Calculated properties

According to optB88-vdW, GeIr in P2<sub>1</sub>3 has a volume of 15.3 Å³/atom. As measured, GeIr (Pnma) has a volume of 15.37 Å³/atom (diffraction).

At the HSE06 hybrid DFT level, W3Rh in Pm-3m (on the lattice of W3Ag) shows a density of states within about 0.2 eV of the Fermi level of 0.833 states/eV per atom and a mean Fermi velocity of 6.310 10⁵ m/s.

According to DFT (PBEsol), Al<sub>2</sub>GaN<sub>3</sub> in Imm2 (pressure: 12 GPa) has a lowest optical phonon at the zone centre (negative if imaginary) of 209.8 cm⁻¹, a mean lattice thermal conductivity at 300 K of 137.5 W/(m K) and a mean lattice thermal conductivity at 300 K with a single isotope of each element of 145.7 W/(m K).

According to r2SCAN meta-GGA, ZrSn2CuN in P4/mmm has a density of 7.227 g/cm³, a mean distance to the nearest neighbour of 2.425 Å, a lattice constant a of 4.661 Å, a lattice constant c of 4.296 Å and a mean distance from the Sn site to its 2 nearest neighbours of 2.331 Å.

At the HSE12 level, Al<sub>2</sub>AuTi<sub>3</sub> in P4/mmm (fixed Ti<sub>3</sub>CuAl<sub>2</sub> cell) shows a density of states within about 0.2 eV of the Fermi level of 0.560 states/eV per atom.

According to SevenNet-0+D3(BJ) (machine-learned potential), F<sub>2</sub>SeTh in Pmmn (fixed ThSF<sub>2</sub> cell) has a lowest optical phonon at the zone centre (negative if imaginary) of 72.03 cm⁻¹.

According to DFT (PBEsol), Ga2Al2BP5 in R3m (+1.5% biaxial strain in the (10-10) plane) (remark: doubtful) has a mean electronic relative permittivity of 9.870 and a long-wavelength refractive index (mean over directions) of 3.142.

According to PET-OMat-S (machine-learned potential), AlGa<sub>2</sub>La<sub>3</sub>Mg<sub>3</sub>Si<sub>3</sub> in C2 (remark: without LO-TO splitting) has a top optical phonon of 329 cm-1.